DFT results

At the SevenNet-l3i5+D3(BJ) (machine-learned potential) level, HfMoO₅ [Pmn2₁, #31] (+1.2% uniaxial strain along [010]) shows a volume of 15 Å³ per atom. According to r2SCAN, Al₂ZrO₅ [Cmcm, #63] (+2% biaxial strain in the (001) plane) has a volume of 11 Å³ per atom. According to rigid-ion Morse (force field), Ba₃ZrSn₂O₉ [P4/mmm, #123] has a volume of 14 Å³ per atom. According to SevenNet-l3i5 (machine-learned potential), CdSnO₃ [C2/m, #12] (-1% biaxial strain in the (010) plane) has a volume of 14 Å³ per atom. According to SevenNet-l3i5 (machine-learned potential), Si₂CO₆ [C2, #5] (-1% uniaxial strain along [010]) has a volume of 11 Å³ per atom. According to MACE-MPA-0 (machine-learned potential), SnSi3Ge4 [Cc] has a volume of 23 Å³ per atom. At the PBEsol level, wurtzite CdTe [P63mc] shows a volume of 34 Å³ per atom. As measured, CdTe (F-43m) has a volume of 34.01 Å³/atom (diffraction). According to PBE, Ti₃VO₈ [P4̄m2, #115] has a volume of 12 Å³ per atom. At the MACE-MPA-0 (machine-learned potential) level, PbRuO₃ [Pm3̄m, #221] shows a volume of 13 Å³ per atom. According to rev-vdW-DF2, HfTa2ZrSi4 [Pmm2] has a volume of 17 Å³ per atom. According to PET-MAD-S 1.6 (machine-learned potential), AuSbS₂ [C2/m, #12] has a volume of 21 Å³ per atom. At the PBE level, Bi₂O₂Se [I4/mmm, #139] shows a volume of 19 Å³ per atom. As measured, it has a volume of 18.49 Å³/atom (diffraction). At the PBE level, InAlO3 [Pm-3m] shows a volume of 10 Å³ per atom. According to MACE-MPA-0 (machine-learned potential), MgHg₂ZnO₄ [Pmmm, #47] (at 16 GPa) has a volume of 12 Å³ per atom. At the MACE-MPA-0 (machine-learned potential) level, Ba3Sn2O7 [I4/mmm] shows a volume of 16 Å³ per atom. At the PBEsol level, WCo₂Ni₂Si₇ [R3m, #160] (-1% biaxial strain in the (0001) plane) shows a volume of 13 Å³ per atom.